Calculated properties

formula  space group  system  method  remark  result  lab value
chalcopyrite copper indium diselenide  I4̄2d, No. 122  uniaxial strain ∥ [001]: -2%  PET-OMAD-S (machine-learned potential)  -  volume 24.0 Å³/atom  unstrained CuInSe2 (I-42d): volume 24.24 Å³/atom (diffraction)
Ni₃Co₃Cu₂  R3̄m, No. 166  pressurized to 5 GPa  EAM (force field)  -  volume 11.0 Å³/atom  -
GeSi₆C  Pm, No. 6  uniaxial strain ∥ [010]: +2.4%  DFT (LDA)  -  density of states within about 0.2 eV of the Fermi level 0.081 states/eV per atom  -
GaCsOSe  Pmm2, No. 25  pressurized to 1.5 GPa  DFT-PBEsol  -  density of states within about 0.2 eV of the Fermi level 0.217 states/eV per atom; mean Fermi velocity 3.429 10⁵ m/s  -
Ru₃NiSi₈  Pm3̄m, No. 221  -  SCAN  -  density of states within about 0.4 eV of the Fermi level 0.416 states/eV per atom  -
CoFeF₂Cl₂  Cmmm, No. 65  -  MACE-MPA-0 (machine-learned potential)  -  lowest optical phonon at the zone centre (negative if imaginary) 85.50 cm⁻¹  -
Co₂ThGe₂  P4/nmm, No. 129  AFM stacking of FM (110) layers  DFT-r2SCAN  doubtful  net magnetic moment 0.13 μB/atom  -
Cu₂NiCo  Pmm2, No. 25  uniaxial strain ∥ [100]: +1%  DFT-PBE  doubtful  uniaxial stress, positive in tension 1.788 GPa  -